First-principles data

HSE run on Cu2WTe4 (space group I-42m) finished: calculated E_g (direct) = 1.29 eV, calculated electronic band gap E_g with SOC included = 0.93 eV
HSE run on ordered AlAs0.5P0.5 (space group Pmc21, #26) finished: calculated E_g (direct) = 2.47 eV, calculated electronic band gap E_g with SOC included = 2.31 eV
r²SCAN run on NaAlSi (space group P63/mmc, #194) finished: calculated E_g (direct) = 0.95 eV
HSE run on Ba5Al12SnO24 (space group P3, #143) finished: calculated E_g (direct) = 5.37 eV, calculated electronic band gap E_g with SOC included = 5.27 eV
r²SCAN run on Y2VO4(PO4) (space group I-4m2) finished: calculated E_g (direct) = 3.43 eV
HSE run on Na10LiAl11O22 (space group Cm, #8) finished: calculated E_g (direct) = 4.93 eV
HSE run on Ca3Ta2O8 (space group I41/a, #88) finished: calculated E_g (direct) = 5.87 eV
r2SCAN+rVV10 run on OsP4 (osmium tetraphosphide) (space group P-1, #2) finished: calculated E_g (direct) = 1.05 eV; vs measured: OsP4 (h, triclinic, P-1): band gap 0.6 eV (powder, 450 to 500 K, thermal gap, twice the resistivity activation energy, resistivity vs temperature)
HSE run on Sr2Ca3O(O2)4 (space group C2/m, #12) finished: calculated E_g (direct) = 5.31 eV, calculated electronic band gap E_g with SOC included = 5.20 eV
r2SCAN+rVV10 run on LiAs3O8 (space group C2/c, #15) finished: calculated E_g (direct) = 2.14 eV
HSE run on MgCrN2 (space group P63/mmc, #194) finished: calculated E_g (direct) = 1.49 eV
HSE run on FeAl3O6 (space group R3, #146) finished: calculated E_g (direct) = 4.05 eV, density = 4.36 g/cm^3, energy above the lowest-energy combination of other phases = 30 meV atom⁻¹
PBE0 run on monticellite (CaMgSiO4) (space group Pnma) finished: calculated E_g (direct) = 7.26 eV, density = 3.05 g/cm^3; vs measured: density 3.116 g/cm³ (monticellite (olivine), single crystal, 298 K)
HSE run on GeSi4H2I (space group C2/m, #12) finished: calculated E_g (direct) = 2.03 eV, calculated electronic band gap E_g with SOC included = 1.79 eV
HSE run on Y2Ti3O9 (space group Pnma, #62) finished: calculated E_g (direct) = 3.85 eV, calculated electronic band gap E_g with SOC included = 3.85 eV
HSE run on LaYO2(CN2) (space group P21/m) finished: calculated E_g (direct) = 5.02 eV
HSE run on LiCd2AlTe4 (space group I-4, #82) finished: calculated E_g (direct) = 2.30 eV
HSE run on Ta2O5 (space group I4/mmm) finished: calculated E_g (direct) = 3.09 eV; vs measured: Ta2O5 (Amm2): band gap 4.0 eV (powder, diffuse reflectance)
HSE run on LaAcN2 (space group Cm) finished: calculated E_g (direct) = 1.74 eV, calculated electronic band gap E_g with SOC included = 1.37 eV
r²SCAN run on Sr2La3In2TaO12 (space group P-1, #2) finished: calculated E_g (direct) = 3.71 eV
HSE run on Sb3AsS4Br4 (space group P1, #1) finished: calculated E_g (direct) = 2.56 eV, calculated electronic band gap E_g with SOC included = 2.33 eV
HSE run on h-gallium telluride finished: calculated E_g (direct) = 1.56 eV, calculated electronic band gap E_g with SOC included = 1.23 eV; vs measured: GaTe (P63/mmc): smallest direct gap 1.45 eV (film, optical transmission)
HSE run on CaYAlSiO6 (space group Pc, #7) finished: calculated E_g (direct) = 7.12 eV, calculated electronic band gap E_g with SOC included = 7.06 eV
HSE run on La4Ti3O12 (space group R-3, #148) finished: calculated E_g (direct) = 4.57 eV; vs measured: optical gap 3.9 eV (at an unstated temperature, from a diffuse-reflectance Tauc plot, on a powder)